Simulation summary

1. monoclinic MnNiN [#10], periodic 1/1 multilayer: PBEsol mass density 7.642 g/cm^3, ⟨dNN⟩ 1.857 angstrom, unit-cell parameter a 4.339 angstrom, cell length b 2.763 angstrom, c 4.636 angstrom, conventional unit cell angle β 93.40 deg
2. tetragonal NdGa2Sb [#123]: PBEsol electronic density of states near the Fermi level (within about 0.4 eV) 1.702 states/eV per atom, DOS spin polarization near EF 72.94 %, largest atomic spin magnetic moment 3.026 μB
3. rock-salt SrO [Fm-3m]: AM05 average volume per atom 16.9 Å^3/atom [experimental value: volume = 17.19 Å³/atom (298 K, diffraction)]
4. tetragonal Ga2VPO8 [#81], periodic 2/2 multilayer: MS0 median photon energy of the optical transitions 8.761 eV
5. Ta3Ti3Ge2 [R32], 1 + 1 superlattice: rSCAN (remark: doubtful: it includes the strain energy of another functional's geometry) formation energy from the elements -0.31 eV/atom
6. monoclinic Nb2V2Pt [#13], periodic 2/2 multilayer: PET-MAD-S 1.6 (machine-learned potential) bulk modulus B 170 GPa
7. monoclinic Mg2ZnCdSSe3 [#8], periodic 1/1 multilayer: r2SCAN formation energy from the elements -1.16 eV/atom
8. orthorhombic NbNiPt [#47], periodic 1/1 multilayer: SevenNet-0 (machine-learned potential) arithmetic mean of the Voigt and Reuss shear moduli 45.78 GPa, E_Hill 127.9 GPa, νH 0.396, longitudinal sound velocity vl (polycrystalline) 4.500 km s⁻¹, transverse wave speed cT in a polycrystalline solid 1.865 km s⁻¹, Debye temperature from elastic constants 257.2 K
9. Ga2AlInO4 [R-3m], 1 + 1 superlattice: rSCAN electronic density of states near the Fermi level (within about 0.4 eV) 0.062 states/eV per atom
10. tetragonal RhCu4 [#87]: PBEsol average volume per atom 11.8 Å^3/atom
11. orthorhombic TiRhCu [#63]: SevenNet-0 (machine-learned potential) (remark: doubtful: it relaxed to a cell whose proportions differ from the given one's by over 8%) Debye temperature from elastic constants 246.4 K
12. Pt10CdIn [Cmmm], 1 + 1 superlattice: r2SCAN formation energy from the elements -0.22 eV/atom
13. tetragonal AuIn2 [#140]: r2SCAN electronic density of states near the Fermi level (within about 0.4 eV) 0.348 states/eV per atom
14. tetragonal GeP: SOGGA formation energy from the elements -0.04 eV/atom [experimental value: GeP (C2/m): formation enthalpy = -21 kJ/mol, or -0.11 eV/atom (298.15 K)]
15. rhombohedral RbCs2Cu3P2 [#166]: LDA computed VBM–CBM gap 1.26 eV
16. trigonal MgZnO2 [#156], periodic 2/2 multilayer: M06-SX computed VBM–CBM gap 3.62 eV [experimental value: Mg0.5Zn0.5O (alloy): band gap = 4.5 eV (film, metastable solid solution)]
17. 3R-AgInO2: r2SCANh computed VBM–CBM gap 1.46 eV [experimental value: band gap = 1.9 eV (α, delafossite)]
18. beta-CuCNS [#160]: LDA me* 0.49 m_0
19. YLuLa6O2 [P4/mmm], 1 + 1 superlattice: PBEsol formation energy from the elements -1.18 eV/atom
20. monoclinic HfTiO [#13], periodic 2/2 multilayer: SevenNet-0 (machine-learned potential) formation energy from the elements -1.87 eV/atom
21. BaSrOTe [Pma2], 2 + 2 superlattice: MACE-MPA-0+D3(BJ) (machine-learned potential) arithmetic mean of the Voigt and Reuss shear moduli 13.14 GPa, E_Hill 35.26 GPa, νH 0.342, longitudinal sound velocity vl (polycrystalline) 3.240 km s⁻¹, transverse wave speed cT in a polycrystalline solid 1.588 km s⁻¹, Debye temperature from elastic constants 172.1 K
22. tetragonal Al2Te3 [#109]: WC directional harmonic mean hole mass ⟨1/mh*⟩⁻¹ 0.431 m_0
23. orthorhombic BaSrMg6Ag4 [#47], periodic 1/1 multilayer: PBEsol formation energy from the elements -0.20 eV/atom
24. LiScS2 [P3m1]: PBEsol photon energy at which the absorption coefficient reaches 10 μm⁻¹ 2.378 eV, reflectance at 589 nm 31.18 %, optical constant n at 589 nm 3.529, extinction coefficient k at 589 nm 0.010, optical constant n at 193 nm 1.936, extinction coefficient k at 193 nm 1.755
25. tetragonal Sc4Au2TlCd [#123], periodic 2/2 multilayer: PBEsol electronic density of states near the Fermi level (within about 0.4 eV) 0.897 states/eV per atom
26. Ni3C [P6322]: PBEsol+DMFT largest long-lived d-shell local moment in the paramagnetic state 0.060 μB, largest instantaneous d-shell moment m_inst 1.053 μB, m*/m_band 1.366
27. BaAg2Al [Cmcm]: r2SCAN unit-cell parameter a 4.391 angstrom, cell length b 12.54 angstrom, c 7.591 angstrom, mass density 6.040 g/cm^3, ⟨dNN⟩ 2.844 angstrom, mean separation ⟨d⟩ between barium and its 19 closest neighbors 3.874 angstrom
28. rhombohedral Mo2Ni3Pt3 [#166], periodic 2/2 multilayer: SCAN+rVV10 (remark: doubtful: it includes the strain energy of another functional's geometry) formation energy from the elements -0.03 eV/atom
29. orthorhombic Hf2CoPd [#38]: r2SCAN mass density 12.78 g/cm^3, ⟨dNN⟩ 2.644 angstrom, unit-cell parameter a 4.216 angstrom, cell length b 3.238 angstrom, c 9.939 angstrom, mean separation ⟨d⟩ between palladium and its 9 closest neighbors 2.742 angstrom
30. tetragonal Zr4CN2 [#119]: LDA+SOC (remark: doubtful: it includes the strain energy of another functional's geometry) formation energy from the elements -1.52 eV/atom
31. trigonal ZrScAl [#156], periodic 2/2 multilayer: MACE-MPA-0 (machine-learned potential) formation energy from the elements -0.33 eV/atom
32. monoclinic ScGaNb2O8 [#3], periodic 1/1 multilayer: PBEsol formation energy from the elements -2.81 eV/atom